First-principles data

DD-RSH-CAM gives PbSnO3 (R-3c) a calculated maximum gap around the Fermi energy of 3.632 eV and a calculated E_LUMO − E_HOMO of 3.632 eV. In experiments on PbSnO3 (Fd-3m), the band gap is 2.8 eV (powder, UV-vis diffuse reflectance).